PBEsol run on La3Sn in Pm-3m, no. 221, compare: elements finished: volume calculated with the PBEsol functional = 30.22 Å³/atom, PBEsol formation enthalpy ΔHf at 0 K = -0.523 eV atom⁻¹, largest atomic magnetic moment calculated with the PBEsol functional = 0.00 μ_B [measured: volume 33.65 Å³/atom (diffraction)]
PBEsol run on Fe2P-type Pt2Ge in P-62m, no. 189, compare: structure finished: volume calculated with the PBEsol functional = 15.21 Å³/atom, PBEsol formation enthalpy ΔHf at 0 K = -0.377 eV atom⁻¹
PBEsol run on Nd4Mg3Co2 in P2/m, no. 10, compare: elements (remark: 4f levels left out) finished: volume calculated with the PBEsol functional = 24.44 Å³/atom, PBEsol formation enthalpy ΔHf at 0 K = -0.092 eV atom⁻¹
PBEsol run on La31Bi in Pm-3m, no. 221, compare: elements finished: volume calculated with the PBEsol functional = 33.28 Å³/atom, PBEsol formation enthalpy ΔHf at 0 K = -0.056 eV atom⁻¹